HfGa$_{2}$ZnO$_{6}$ (P$\bar{6}$m2) was studied in LDA, where its density of states within about 0.2 eV of the Fermi level equals 0.111 states/eV per atom.
CaMnWO6 (P312) was studied in PBEsol, where its shear modulus (Hill average) equals 53.21 GPa, its Young's modulus (Hill average) equals 138.1 GPa, its elastic constant C11 equals 251.8 GPa, its elastic constant C12 equals 112.7 GPa, its elastic constant C13 equals 67.98 GPa and its elastic constant C33 equals 119.6 GPa.
Experiment gives unstrained BaZrO3 (Pm-3m) a Poisson's ratio of 0.237 (polycrystal, 96% dense, 298 K) and a Debye temperature of 544 K (from elastic constants, ultrasonic pulse echo). Within PBEsol, BaZrO$_{3}$ (barium zirconate) (Pm$\bar{3}$m) (using the BaNpO$_{3}$ cell parameters) is found to have a Poisson's ratio (Hill average) of 0.185, a longitudinal speed of sound in a polycrystal of 5.698 km/s, a transverse speed of sound in a polycrystal of 3.544 km/s and an elastic Debye temperature of 455.4 K.
Measurements on unstrained Mn2AlB2 (Cmmm) find a band gap of 0 eV (metallic, no gap). manganese aluminum boride MAB phase (Cmmm) ((100) plane strained biaxially by -2.4%) was studied in HSE06, where its calculated band gap equals 0.0 eV.
Hf$_{3}$C$_{2}$Sb (P6$_{3}$/mmc) was studied in r2SCAN, where its lattice constant a equals 3.361 Å, its lattice constant c equals 19.14 Å, its density equals 12.08 g/cm³, its mean distance to the nearest neighbour equals 2.393 Å, its shortest distance from Hf to its first shell of neighbours equals 2.248 Å and its longest distance from Hf to its first shell of neighbours equals 2.374 Å.
Within r2SCAN, Pd$_{4}$CrTi (C2/m) (remark: not the ground state) is found to have a net magnetic moment of 0.5 μB per atom.
TaTi2S2Se4 (P3m1) was studied in r2SCAN-L, where its density of states within about 0.2 eV of the Fermi level equals 0.357 states/eV per atom.
TlOsI$_{6}$ (R$\bar{3}$m) was studied in HLE17, where its net magnetic moment equals 0.0 μB per atom.
Within rev-vdW-DF2, CoTi (Pm$\bar{3}$m) ((110) plane strained biaxially by +2%) is found to have a density of states within about 0.2 eV of the Fermi level of 1.220 states/eV per atom, a mean Fermi velocity of 3.129 10⁵ m/s, a spin polarisation near the Fermi level of 7.68 % and a largest spin moment on one atom of 0.666 μB.
Within OFR2, ZnCd$_{3}$Te$_{4}$ (R3m) (remark: doubtful: it includes the strain energy of another functional's geometry) is found to have a formation energy of -0.5 eV per atom.
Within r2SCAN, TlSrO$_{6}$Br (P312) (using the SrTlO$_{6}$I cell parameters) is found to have a mean electron effective mass of 0.46 electron masses.
Al$_{3}$Ga$_{2}$P$_{5}$ (Cm) was studied in r2SCAN, where its median energy of the optical transitions equals 5.109 eV.
Cu2RhBr6 (R-3) (on the lattice of Cu2RhCl6) was studied in rVV10, where its elastic constant C13 equals 45.56 GPa, its elastic constant C33 equals 74.40 GPa, its elastic constant C44 equals 9.16 GPa, its largest spin moment on one atom equals 0.255 μB and its Poisson's ratio (Hill average) equals 0.395.
Within LAK, Cs5AuO2Te (P4/mmm) is found to have a formation energy of -1.2 eV per atom.
Within PBEsol, AgCu3Au3In (P-6m2) (at 6 GPa) is found to have a density of states within about 0.2 eV of the Fermi level of 0.232 states/eV per atom.
InAlPAs (P3m1) was studied in r2SCAN0, where its calculated smallest direct gap equals 2.681 eV.